According to HSE, SrAuSb (space group Amm2, No. 38) has a cell volume per atom of 28.7 Å3/atom. Measurements on SrAuSb (P63/mmc) find a volume of 27.40 Å³/atom (diffraction). According to HISS, NbSe (space group P63/mmc, No. 194) (lattice fixed to that of NbS) (remark: without LO-TO splitting) has a maximum zone-center phonon frequency (no LO-TO splitting) of 313 cm⁻¹. According to DFT-LDA, NaHClBr (space group Cm, No. 8) ((100)-plane biaxial strain: +0.75%) has a theoretical minimum direct band gap of 4.245 eV. At the r²SCAN level, In4AlN4Sb (space group R3m) shows a cell volume per atom of 17.8 Å3/atom. At the rev-vdW-DF2 level, Ta2AuZn (space group Cmm2, No. 35) (remark: doubtful: it includes the strain energy of another functional's geometry) shows a heat of formation of -0.09 eV atom⁻¹. According to PBEsol+DMFT, TlCdRhCl6 (space group P312, No. 149) has a highest long-lived on-site d-electron moment in the paramagnetic (PM) phase of 0.000 Bohr magnetons and a largest unscreened (instantaneous) d-shell local moment of 1.093 Bohr magnetons. At the r2SCAN+SOC level, TiNb2Mo5 (space group I4/mmm, No. 139) shows a density of states within about 0.2 eV of the Fermi energy of 0.740 states/eV per atom. At the PBEsol+DMFT level, Cu4S3O (space group I-42m, No. 121) (2.5 GPa) shows a highest long-lived on-site d-electron moment in the paramagnetic (PM) phase of 0.030 Bohr magnetons, a largest unscreened (instantaneous) d-shell local moment of 0.537 Bohr magnetons and a quasiparticle mass enhancement of 1.036.